BiInSe3 (Pnma, #62) by PBEsol+D3(BJ) → computed band gap 1.18 eV [lab value: BiInSe3 (alloy, R-3m): band gap = 0.85 eV (film, optical)]
GeNi4Si3 (Cmc21, #36) by PBEsol → bulk elastic modulus 178 GPa
FeNiTi4 (Cmmm, #65) by r²SCAN → electronic density of states near the Fermi level (within about 0.2 eV) 1.002 states/eV per atom
Cr3Rh20V (Fmm2, #42) by PBEsol → electronic density of states near the Fermi level (within about 0.4 eV) 1.137 states/eV per atom, highest Γ-point phonon frequency of the simulation cell 275.0 1/cm, mixing energy relative to CrRh5 and VRh5 in the P-62m structure -1.282 meV atom⁻¹